DFT results

1. monoclinic GaIn₃P₂Sb₂ (space group C2), biaxially strained by +2% in the (100) plane: DFT (r2SCAN) volume 29 Å³ per atom
2. tetragonal Co₃CdO₄ (space group P4̄m2): MS1 (remark: not the ground state) volume 13 Å³ per atom
3. monoclinic Na₂CsSbSeS₃ (space group Cm): GW (G₀W₀@r2SCAN) calculated Eg 4.1 eV
4. Ta2NbW5 (space group Pmm2): MS-B86bl volume 17 Å³ per atom
5. cubic Rb₄ClBr₃ (space group Pm3̄m), ε_[110] = -1.2%, uniaxial: PET-MAD-S 1.6+D3(BJ) (machine-learned potential) (remark: without LO-TO splitting) highest Γ-point phonon frequency 109 cm^-1
6. rhombohedral BiRb₂CsF₆ (space group R3), biaxially strained by -1% in the (0001) plane: DFT (r2SCAN) volume 23 Å³ per atom
7. pyrite-type GeN₂, under an applied pressure of 5 GPa: DFT (r2SCAN) lattice parameter a 4.651 Å, theoretical density 6.644 g/cc, mean nearest-neighbour (NN) spacing 1.632 Å, shortest Ge–X distance (X in the first shell) 1.997 Å, maximum first-shell bond length around germanium 1.997 Å, relative volume change -1.734 % [experiment: GeN2 (Pa-3) at ambient pressure: a = 4.67 Å]
8. orthorhombic GaZn₂NO₂ (space group Cmc2₁): DFT-PBEsol bulk modulus B0 154 GPa
9. tetragonal TlAgSiSe₄ (space group I4̄): DFT-PBEsol orientationally averaged effective hole mass (harmonic average) 0.198 m_0, GH 17.51 GPa, Young's modulus (Voigt–Reuss–Hill average) 44.70 GPa, C11 50.53 GPa, C12 29.35 GPa
10. tetragonal Mg₄CsPAs₂ (space group P4/mmm): GW (G₀W₀@HSE06) calculated direct band gap 2.255 eV
11. rhombohedral SnSi₃ (space group R3m), biaxially strained by +0.8% in the (0001) plane: DFT (LDA) calculated direct band gap 0.224 eV
12. monoclinic scandium orthoaluminate (space group P2₁/m): DFT-PBEsol GH 72.76 GPa, Young's modulus (Voigt–Reuss–Hill average) 188.6 GPa, Hill-averaged Poisson ratio 0.296, isotropic aggregate VP 8.627 km/s, polycrystalline shear wave velocity 4.644 km/s [experiment: ScAlO3 (Pnma): transverse speed of sound = 4.86 km/s (polycrystal, bulk density 4.15 g/cm3); ScAlO3 (perovskite, Pnma): shear modulus = 140 GPa (isotropic aggregate), longitudinal speed of sound = 10.08 km/s (isotropic aggregate value)]
13. tetragonal AgCd₂Fe (space group P4/mmm), (001) biaxial strain, ε∥ = +3%, ε⊥ = 0: DFT (r2SCAN) density of states within about 0.2 eV of the Fermi energy 0.492 states/eV per atom, Fermi-surface average of vF 6.183 10⁵ m/s, spin polarisation near the Fermi level -41.18 %, maximum local spin moment 3.116 Bohr magnetons, energy relative to the unstrained structure 16.66 meV per atom, mean in-plane stress (negative in compression) 5.019 GPa
14. rhombohedral Ga₃InPAs₃ (space group R3m), under uniaxial strain of +3% in the [11̄00] direction, other dimensions fixed: DFT (r2SCAN) min. optical phonon freq. at Γ (imag. as negative) 44.57 cm^-1
15. monoclinic CdZn₃O₂S₂ (space group C2), biaxially strained by +3% in the (001) plane: r2SCAN+D4 calculated Eg 1.3 eV
16. rhombohedral As₂SSe₂ (space group R3̄m): rVV10 formation energy per atom -0.2 eV/atom
17. trigonal ZnPt₃Sc₂ (space group P3̄m1): DFT (r2SCAN) ρ0λ along c 10.28 10⁻¹⁶ Ω m²
18. WTlOI2Br2 (space group C2/m): rVV10 calculated Eg 0.0 eV
19. MgPb3Ga4O10 (space group P1): DFT (r2SCAN) GH 33.47 GPa, Young's modulus (Voigt–Reuss–Hill average) 85.47 GPa, Hill-averaged Poisson ratio 0.277, isotropic aggregate VP 3.990 km/s, polycrystalline shear wave velocity 2.216 km/s
20. monoclinic Nb₅Ti (space group C2/m): DFT-PBEsol (remark: without LO-TO splitting) highest Γ-point phonon frequency 210 cm^-1
21. orthorhombic Zn₂MgCaSr₂N₄ (space group Amm2): PET-OMAD-S (machine-learned potential) maximum zone-centre phonon frequency ω_max of the modelled cell 713.6 cm^-1
22. tetragonal ZnCdMn₂O₄ (space group I4̄2m): hybrid DFT (HSE06) (remark: not the ground state; doubtful) calculated Eg 0.4 eV
23. rhombohedral Ga₃In₂Sb₃As₂ (space group R3m): DFT (r2SCAN) min. optical phonon freq. at Γ (imag. as negative) 31.57 cm^-1
24. rhombohedral Sn₂Ge₃SiN₈ (space group R3m), under uniaxial strain of +1.5% in the [0001] direction, other dimensions fixed: DFT-PBEsol energy relative to the unstrained structure 3.214 meV per atom, uniaxial stress σ (positive in tension) 6.208 GPa
25. monoclinic Ga₄InAgTe₃SSe₄ (space group Cm): r2SCAN+D4 volume 27 Å³ per atom
26. trigonal IrBaSiO₆ (space group P312), under uniaxial strain of +2% in the [112̄0] direction, other dimensions fixed: DFT (r2SCAN) magnetic moment 0.3 μB per atom
27. LiMg3Zn6Al2 (space group R3m): MACE-MPA-0 (machine-learned potential) polycrystalline shear wave velocity 2.692 km/s, Debye characteristic temperature from elastic data 347.0 K
28. cubic Ag₃Pt (space group Pm3̄m), under an applied pressure of 2 GPa: EAM (force field) min. optical phonon freq. at Γ (imag. as negative) 108.4 cm^-1
29. monoclinic Rb₃CsTe₄ (space group Pm): DFT-PBEsol bulk modulus B0 15 GPa
30. β-cristobalite silicon(IV) oxide (space group I4̄2d), (100) biaxial strain, ε∥ = +4.5%, ε⊥ = 0: DFT-PBEsol energy relative to the unstrained structure 19.25 meV per atom, mean in-plane stress (negative in compression) 4.625 GPa
31. rhombohedral InSb₃SeTe₅ (space group R3m), using the BiSb₃SeTe₅ cell parameters: r2SCAN+D3(BJ) (remark: without LO-TO splitting) highest Γ-point phonon frequency 176 cm^-1
32. orthorhombic Ag₃Zr₆Ti₂Hf (space group Cmmm): PET-MAD-S 1.6 (machine-learned potential) (remark: doubtful: it relaxed to a cell whose proportions differ from the given one's by over 8%) volume 21 Å³ per atom